Computed values

RhCu3 (space group Cmmm)
functional: r2SCAN
volume per atom: 12.2 Å³ per atom

H-phase Ti$_{2}$AlN
functional: r2SCAN+rVV10
volume per atom: 13.0 Å³ per atom

BaCdTiSe4 (space group P4/nbm)
functional: r2SCAN
volume per atom: 32.1 Å³ per atom

Ti2Ru3Bi2 (space group R3m)
functional: r2SCAN
volume per atom: 17.8 Å³ per atom

hexagonal Ni$_{3}$Ge (space group P6$_{3}$/mmc)
functional: r2SCAN+SOC
volume per atom: 11.0 Å³ per atom

Ru3RhSn8 (space group P422), -1% biaxial strain in the (100) plane
functional: PBEsol
volume per atom: 19.0 Å³ per atom

rhombohedral BaPdBi$_{2}$O$_{6}$ (space group R3)
functional: r2SCAN+D3(BJ)-ATM
volume per atom: 16.3 Å³ per atom

SrAl4O7 (space group C2/c), +1% uniaxial strain along [010]
functional: r2SCAN
volume per atom: 13.2 Å³ per atom
expt.: unstrained SrAl4O7 (C2/c): volume 13.03 Å³/atom (diffraction)

orthorhombic ordered Ba$_{0.5}$Sr$_{0.5}$O$_{2}$ (space group Cmmm), +0.5% biaxial strain in the (100) plane
functional: r2SCAN
volume per atom: 15.5 Å³ per atom

A-type La$_{2}$O$_{3}$
functional: PBEsol
volume per atom: 16.0 Å³ per atom
expt.: La2O3 (Ia-3): volume 18.62 Å³/atom (diffraction)

triclinic ordered Cs$_{0.75}$Rb$_{0.25}$AsH (space group P1), at 3 GPa
functional: MACE-MPA-0+D3(BJ) (machine-learned potential)
volume per atom: 22.7 Å³ per atom

monoclinic AlGa$_{3}$N$_{3}$As (space group Cm)
functional: HSE06
volume per atom: 13.6 Å³ per atom

monoclinic ordered Mg$_{0.5}$Cd$_{0.25}$Zn$_{0.25}$O (space group Cm)
functional: r2SCAN
volume per atom: 12.8 Å³ per atom

MgCdZnO3 (space group P3m1)
functional: r2SCAN-L
volume per atom: 13.3 Å³ per atom

rhombohedral In$_{2}$Ga$_{2}$TiN$_{5}$ (space group R3m)
functional: PBEsol
volume per atom: 13.1 Å³ per atom

orthorhombic TiNb$_{2}$VN$_{4}$ (space group Pmm2)
functional: HISS
volume per atom: 9.6 Å³ per atom